DFT results

β-AlLi, +1% isotropic strain within the (111) plane
functional: PBEsol
density of states within about 0.2 eV of the Fermi energy: 0.180 states/eV per atom
Fermi-surface average of vF: 5.524 10⁵ m/s
E(ε) − E(0): 1.043 meV atom⁻¹
mean in-plane stress σ∥ (positive = tensile): 1.240 GPa

NiO, sheet, on the lattice of SnO
functional: PBEsol
density of states within about 0.2 eV of the Fermi energy: 0.959 states/eV per atom
near-EF spin polarization: 35.34 %
largest atomic spin magnetic moment: 0.150 μ_B

Co2RhRu (P3m1)
functional: PBE
density of states within about 0.2 eV of the Fermi energy: 1.052 states/eV per atom
Fermi-surface average of vF: 3.634 10⁵ m/s
near-EF spin polarization: -6.79 %
largest atomic spin magnetic moment: 1.676 μ_B

Al7Co (Pmmm), +1.5% isotropic strain within the (001) plane
functional: PBE
density of states within about 0.2 eV of the Fermi energy: 0.378 states/eV per atom
E(ε) − E(0): 3.811 meV atom⁻¹
mean in-plane stress σ∥ (positive = tensile): 2.610 GPa

GaInPSb (R3m), -2.4% strain along the [0001] axis, no transverse cell relaxation
functional: PBE+D3(BJ)
density of states within about 0.2 eV of the Fermi energy: 0.141 states/eV per atom
E(ε) − E(0): 5.308 meV atom⁻¹
σ (uniaxial, tension positive): -2.717 GPa

TaTiSi2 (P-6m2), +3.38% shear, axes [11-20] and [0001]
functional: PBEsol
density of states within about 0.2 eV of the Fermi energy: 0.422 states/eV per atom
Fermi-surface average of vF: 6.509 10⁵ m/s
E(ε) − E(0): 6.718 meV atom⁻¹
stress in shear: 4.175 GPa

SnGeCS (R3m)
functional: PBEsol
density of states within about 0.2 eV of the Fermi energy: 0.275 states/eV per atom
Fermi-surface average of vF: 7.150 10⁵ m/s

Al2YKSb2 (Pmm2), under 3 GPa
functional: PBE
remark: doubtful
density of states within about 0.2 eV of the Fermi energy: 0.347 states/eV per atom

Tl3Pb (P63/mmc)
functional: PBEsol
density of states within about 0.2 eV of the Fermi energy: 0.506 states/eV per atom

SnSi2Ge3 (P3m1), +1% isotropic strain within the (0001) plane
functional: r2SCAN+rVV10
density of states within about 0.2 eV of the Fermi energy: 0.021 states/eV per atom

Sn8CuAu (C222), +4.5% shear, axes [100] and [001]
functional: LDA
density of states within about 0.2 eV of the Fermi energy: 0.440 states/eV per atom

ε-SnAg3, -0.8% [001] uniaxial strain
functional: LDA
density of states within about 0.2 eV of the Fermi energy: 0.263 states/eV per atom
E(ε) − E(0): 0.190 meV atom⁻¹
σ (uniaxial, tension positive): -0.573 GPa

In3NiSn (Cm)
functional: LDA
density of states within about 0.2 eV of the Fermi energy: 0.481 states/eV per atom

FeNdO3 (Pm-3m), under 20 GPa
functional: LAK
remark: not the ground state
density of states within about 0.2 eV of the Fermi energy: 1.253 states/eV per atom
near-EF spin polarization: 71.09 %
largest atomic spin magnetic moment: 3.171 μ_B
measured: FeNdO3 (Pnma) at ambient pressure: ordered moment 4.57 μB (for Fe, 43 K, neutron powder diffraction)

Hg2CuZr (F-43m), +1% isotropic strain within the (001) plane
functional: PBE
density of states within about 0.2 eV of the Fermi energy: 0.435 states/eV per atom
Fermi-surface average of vF: 5.446 10⁵ m/s
E(ε) − E(0): 0.365 meV atom⁻¹
mean in-plane stress σ∥ (positive = tensile): 0.386 GPa

VMoS2Se2 (P-6m2)
functional: LDA
density of states within about 0.2 eV of the Fermi energy: 0.569 states/eV per atom
largest atomic spin magnetic moment: 0.000 μ_B
near-EF spin polarization: -29.19 %

Ga4ZnNi (C2/m), under biaxial strain of -2.25% in the (001) plane, other dimensions fixed
functional: PBEsol
density of states within about 0.2 eV of the Fermi energy: 0.303 states/eV per atom
mean in-plane stress σ∥ (positive = tensile): -5.214 GPa

SnHfS3Se (Cm), +2% isotropic strain within the (001) plane
functional: PBE+D3(BJ)
remark: doubtful
density of states within about 0.2 eV of the Fermi energy: 0.088 states/eV per atom

MoHfSe3Te (P3m1), +3.38% shear, axes [11-20] and [0001]
functional: rev-vdW-DF2
density of states within about 0.2 eV of the Fermi energy: 0.376 states/eV per atom
E(ε) − E(0): 0.735 meV atom⁻¹
stress in shear: 0.288 GPa

CdGePAs (R3m)
functional: PBEsol
density of states within about 0.2 eV of the Fermi energy: 0.355 states/eV per atom
Fermi-surface average of vF: 3.887 10⁵ m/s

ordered HfGe0.75Sn0.25 (R3m)
functional: PBE
density of states within about 0.2 eV of the Fermi energy: 0.420 states/eV per atom

FePtNi6 (P4/mmm), +1% uniaxial strain along [100]
functional: PBEsol
density of states within about 0.2 eV of the Fermi energy: 1.256 states/eV per atom
near-EF spin polarization: -62.40 %
largest atomic spin magnetic moment: 2.798 μ_B
E(ε) − E(0): 0.598 meV atom⁻¹
σ (uniaxial, tension positive): 1.779 GPa

AlB4N4P (R3m), under biaxial strain of +1.5% in the (0001) plane, other dimensions fixed
functional: PBE
density of states within about 0.2 eV of the Fermi energy: 0.029 states/eV per atom
E(ε) − E(0): 6.096 meV atom⁻¹
mean in-plane stress σ∥ (positive = tensile): 8.199 GPa

Ca2Hf2SiCl5 (Immm)
functional: PBEsol
remark: doubtful
density of states within about 0.2 eV of the Fermi energy: 0.219 states/eV per atom

GaBAsSb (Pmm2)
functional: PBE+D3(BJ)
remark: doubtful
density of states within about 0.2 eV of the Fermi energy: 0.055 states/eV per atom

Ga4BiAs2Sb (Pmm2)
functional: PBEsol
remark: doubtful
density of states within about 0.2 eV of the Fermi energy: 0.031 states/eV per atom

ZnPtY (I4mm), +2.25% shear, axes [001] and [100]
functional: MS2
density of states within about 0.2 eV of the Fermi energy: 0.430 states/eV per atom
Fermi-surface average of vF: 5.261 10⁵ m/s

B2 ZrCu, +1% [110] uniaxial strain
functional: r²SCAN
density of states within about 0.2 eV of the Fermi energy: 1.362 states/eV per atom
Fermi-surface average of vF: 2.932 10⁵ m/s

MoNb (Cmm2), -1% isotropic strain within the (001) plane
functional: r²SCAN
density of states within about 0.2 eV of the Fermi energy: 0.639 states/eV per atom
E(ε) − E(0): 3.564 meV atom⁻¹
mean in-plane stress σ∥ (positive = tensile): -3.172 GPa

PbGeSe3 (R3m)
functional: TPSS
density of states within about 0.2 eV of the Fermi energy: 0.451 states/eV per atom

MoRu (P-6m2)
functional: PW91
density of states within about 0.2 eV of the Fermi energy: 0.896 states/eV per atom
Fermi-surface average of vF: 5.155 10⁵ m/s

orthorhombic PtSi (Pnma), under 3 GPa
functional: r²SCAN
density of states within about 0.2 eV of the Fermi energy: 0.221 states/eV per atom